| formula | space group | case | experiment | theory | computed band gap [eV] |
|---|---|---|---|---|---|
| TiWMn | I4mm, #107 | - | - | HSE06 hybrid DFT | 0.00 |
| LaCoPb | P4/nmm, #129 | - | - | TM | 0.00 |
| Sc<sub>2</sub>AsTe | R-3m, #166 | +3% uniaxial strain along [11-20] | - | HSE06 hybrid DFT | 0.00 |
| Pb<sub>2</sub>AlNbO<sub>6</sub> | Fm-3m, #225 | - | - | DD-RSH-CAM | 4.55 |
| Li2HfF6 | P-31m | - | - | HSE06 hybrid DFT | 9.96 |
| Sc2TeS | R3m | +1% biaxial strain in the (10-10) plane | - | DFT (PBEsol) | 0.00 |
| Nb<sub>3</sub>WSi<sub>2</sub>C<sub>6</sub> | P3m1, #156 | +1.5% shear strain between [11-20] and [0001] | - | DFT (PBEsol) | 0.00 |
| Fe<sub>5</sub>Co<sub>6</sub>Ga | Cmmm, #65 | +1.5% shear strain between [001] and [010] | - | HSE06 hybrid DFT | 0.00 |
| C<sub>6</sub>H<sub>12</sub>S<sub>2</sub> | P-1, #2 | - | - | HSE06+D3(BJ) | 3.35 |
| V<sub>2</sub>RhPd | P4/mmm, #123 | - | - | GW (G0W0@PBE) | 0.00 |
| BeCdGe2As4 | I-4 | - | - | r2SCAN meta-GGA | 0.63 |
| RbKNaSb | P-3m1, #164 | - | - | TASK | 2.07 |
| Y4HfZr3O14 | R-3m | -1.5% biaxial strain in the (0001) plane | - | PBE0@PBE | 5.36 |
| β-GaSe | - | -1% uniaxial strain along [0001] | unstrained GaSe (P63/mmc): band gap = 2.0 eV | r2SCAN meta-GGA | 1.43 |
| MgAl<sub>2</sub>Se<sub>4</sub> | P-42m, #111 | P222 order | - | B1WC | 3.01 |
| Ba3VN3 | Cmcm | - | - | HSE06 hybrid DFT | 0.87 |
| Sr<sub>2</sub>UCu<sub>2</sub>S<sub>5</sub> | C2/m, #12 | +1% uniaxial strain along [001] | - | HSE06 hybrid DFT | 1.50 |
| Ni<sub>2</sub>AgCu<sub>5</sub> | Pmm2, #25 | -1% uniaxial strain along [100] | - | r²SCAN+rVV10 | 0.00 |
| Pd<sub>4</sub>Ag<sub>2</sub>ZnGa | P4/mmm, #123 | on the lattice of Pd4Ag2ZnHg | - | WC | 0.00 |
| MoPd4 | I4/m | +3% biaxial strain in the (001) plane | - | r2SCAN meta-GGA | 0.00 |
| Hf3Zr2VN6 | P3m1 | +1% biaxial strain in the (0001) plane | - | HLE17 | 0.00 |
| GeSiC | P-3m1, #164 | -1.2% biaxial strain in the (0001) plane | - | rev-vdW-DF2 | 0.00 |
| CsO<sub>2</sub>Cl | Cmcm, #63 | +3% biaxial strain in the (100) plane, other dimensions held | - | r2SCAN meta-GGA | 2.90 |
| Cu<sub>10</sub>AlIn | P-62m, #189 | +2% biaxial strain in the (0001) plane | - | DFT-LDA | 0.00 |